First-principles data

Formula & Symmetry & Functional & Remark & Result & experiment \\
\hline
In$_{4}$Sb$_{3}$As & I-42m, #121 & HSEsol & - & calculated smallest direct band-gap energy E$_{g}$,dir 0.32 eV; calculated band-gap energy (incl. SOC) 0.09 eV; calculated density 5.79 g/cm^3; energy above the convex hull of competing phases 11 meV per atom & - \\
ThOSe & P4/nmm, #129 & HSE06 & - & calculated smallest direct band-gap energy E$_{g}$,dir 1.55 eV & band gap 1.65 eV (single crystal, single-crystal optical absorption) \\
Cd$_{2}$GeS$_{4}$ & I-42m, #121 & HSE06+D3 & - & calculated smallest direct band-gap energy E$_{g}$,dir 3.32 eV; calculated band-gap energy (incl. SOC) 3.21 eV; calculated density 4.19 g/cm^3; energy above the convex hull of competing phases 8 meV per atom & - \\
Al2SnO5 & Cmcm & HSE06 & - & calculated smallest direct band-gap energy E$_{g}$,dir 5.31 eV; calculated band-gap energy (incl. SOC) 5.19 eV; calculated density 4.81 g/cm^3; energy above the convex hull of competing phases 86 meV per atom & - \\
Ba$_{2}$Zr$_{3}$Nb$_{4}$O$_{18}$ & P2$_{1}$/c, #14 & HSE06 & - & calculated smallest direct band-gap energy E$_{g}$,dir 4.92 eV & - \\
ZnTe & F-43m & HSE06+D3 & - & calculated smallest direct band-gap energy E$_{g}$,dir 2.43 eV; calculated density 5.81 g/cm^3; energy above the convex hull of competing phases -322 meV per atom & band gap 2.2 eV (sphalerite), density 5.51 g/cm³ (cubic, 298 K) \\
pyrochlore Lu$_{2}$Ge$_{2}$O$_{7}$ & Fd-3m, #227 & HSE06 & - & calculated smallest direct band-gap energy E$_{g}$,dir 5.59 eV & - \\
paramontroseite VO$_{2}$ & - & HSE06 & - & calculated smallest direct band-gap energy E$_{g}$,dir 2.63 eV; calculated density 4.30 g/cm^3; energy above the convex hull of competing phases 48 meV per atom & density 4 g/cm³ (paramontroseite, orthorhombic) \\
InGa2AlO6 & C2/c & HSE06 & - & calculated smallest direct band-gap energy E$_{g}$,dir 3.88 eV; calculated band-gap energy (incl. SOC) 3.85 eV & - \\
1T-ZrS$_{2}$ & - & HSE06 & - & calculated smallest direct band-gap energy E$_{g}$,dir 2.45 eV & - \\
Tm$_{2}$CuGe$_{2}$O$_{8}$ & Cm, #8 & HSE06 & 4f levels left out & calculated smallest direct band-gap energy E$_{g}$,dir 4.17 eV & - \\
Ba$_{5}$InIr$_{4}$O$_{18}$ & P1, #1 & HSE06 & - & calculated smallest direct band-gap energy E$_{g}$,dir 1.67 eV & - \\
strontium hexaaluminate (SrAl$_{12}$O$_{19}$) & - & HSE06 & - & calculated smallest direct band-gap energy E$_{g}$,dir 6.55 eV & band gap 7.6 eV (magnetoplumbite, approximate) \\
As2O3 & P21 & HSE06 & - & calculated smallest direct band-gap energy E$_{g}$,dir 4.75 eV & As2O3 (monoclinic, P21/c): band gap 4.0 eV \\
NiCr$_{2}$O$_{4}$ & I4$_{1}$md, #109 & HSE06 & - & calculated smallest direct band-gap energy E$_{g}$,dir 3.76 eV & NiCr2O4 (spinel, Fd-3m): optical gap 1.8 eV (ceramic, 298 K, UV-Vis absorption) \\
Sr$_{5}$Au$_{2}$O$_{8}$ & I4/mmm, #139 & HSE06 & - & calculated smallest direct band-gap energy E$_{g}$,dir 2.99 eV & - \\
Ruddlesden–Popper Sr3Ti2O7 & I4/mmm & HSE06 & - & calculated smallest direct band-gap energy E$_{g}$,dir 3.76 eV; calculated density 5.08 g/cm^3; energy above the convex hull of competing phases -2 meV per atom & - \\
ScRhO$_{3}$ & Pnma, #62 & r2SCAN & - & calculated smallest direct band-gap energy E$_{g}$,dir 1.50 eV & - \\
Y$_{3}$Zr(PO$_{4}$)$_{4}$ & P1, #1 & HSE06 & - & calculated smallest direct band-gap energy E$_{g}$,dir 2.73 eV & - \\
chalcopyrite AgGaTe$_{2}$ & - & HSE06 & - & calculated smallest direct band-gap energy E$_{g}$,dir 1.18 eV; calculated band-gap energy (incl. SOC) 0.96 eV & band gap 1.32 eV, band gap 1.15 eV \\
RuGa2 & Fddd & HSE06 & - & calculated smallest direct band-gap energy E$_{g}$,dir 1.52 eV & - \\
MnSc$_{2}$O$_{4}$ & Imma, #74 & HSE06 & - & calculated smallest direct band-gap energy E$_{g}$,dir 3.72 eV & - \\
trigonal Rb$_{2}$GeF$_{6}$ & - & r2SCAN & - & calculated smallest direct band-gap energy E$_{g}$,dir 7.26 eV & - \\
Sr$_{2}$HfO$_{4}$ & P4$_{2}$/ncm, #138 & HSE06 & - & calculated smallest direct band-gap energy E$_{g}$,dir 5.49 eV & - \\